Computed values

Task: estimate the DFT-HSE06 result for W2O2I7Br (P1, No. 1).
Answer: calculated E_g (direct) 0.295 eV

Task: estimate the EAM (force field) result for AuPtPdTi (I-4m2, No. 119) (remark: without LO-TO splitting).
Answer: maximum zone-center phonon frequency (no LO-TO splitting) 233 cm-1

Q: What does DFT-HSE06 give for Y2PdAg (P4/mmm) (+1% biaxial strain in the (110) plane) (remark: without LO-TO splitting)?
A: The maximum zone-center phonon frequency (no LO-TO splitting) is 163 cm-1.

Task: estimate the DFT-PBEsol result for MgMn6Se5Te2 (R3m) (remark: not the ground state).
Answer: total magnetic moment per atom 2.11 Bohr magnetons per atom

Task: estimate the BEEF-vdW result for FeSi-type RuGe (ε_[111] = +1%, uniaxial) (remark: without LO-TO splitting).
Answer: maximum zone-center phonon frequency (no LO-TO splitting) 286 cm-1

Task: estimate the DFT-PBEsol result for BaAu2B2 (I4/mmm).
Answer: average DOS within approximately ±0.2 eV of the Fermi level 0.357 states/eV per atom, free-carrier plasma energy averaged over all directions 5.385 eV, free-carrier plasma energy in the ab plane 5.986 eV, Drude plasma energy ħω_p along the c axis 3.916 eV, orientationally averaged ρλ figure of merit 13.55 10⁻¹⁶ Ω m² and basal-plane ρλ 11.61 10⁻¹⁶ Ω m²

Q: What does DFT-PBEsol give for 8H-ZnS (P63mc)?
A: The cell volume per atom is 19.2 A^3/atom.
Experimentally, it has a volume of 19.71 Å³/atom (8-layer polytype, diffraction).

Task: estimate the PBEsol+DMFT result for CuAlCo3W (I4/mmm, No. 139).
Answer: largest long-lived d-shell local moment in the paramagnetic state 0.456 μ_B, max. d-shell μ_inst 1.441 μ_B and quasiparticle mass renormalisation 1.554

Q: What does DFT-HSE06 give for TiRu2RhAl2 (Cmmm)?
A: The average DOS within approximately ±0.2 eV of the Fermi level is 0.240 states/eV per atom, the Hill-averaged shear modulus G_H is 126.1 GPa, the isotropic Young's modulus in the Voigt–Reuss–Hill (VRH) scheme is 319.8 GPa, the Poisson's ratio ν_H in the Hill approximation is 0.268, the speed of sound (longitudinal, polycrystalline) is 6.904 km/s and the shear sound speed (polycrystalline) is 3.886 km/s.

Task: estimate the DFT-HSE06 result for Bi2CsF7 (Cmmm, No. 65) (ε_[001] = -0.75%, uniaxial).
Answer: calculated E_g (direct) 4.934 eV, E_strain 0.472 meV per atom and uniaxial tensile stress (negative in compression) -1.008 GPa

Q: What does DFT (LDA) give for CdAu (R-3m, No. 166)?
A: The cell volume per atom is 17.7 A^3/atom.
Experiment gives CdAu (Pm-3m) a volume of 18.30 Å³/atom (diffraction).

Q: What does DFT-PBEsol give for ScPS2Se2 (C2, No. 5)?
A: The lowest zone-centre optic mode frequency (negative when imaginary) is 58.36 cm-1.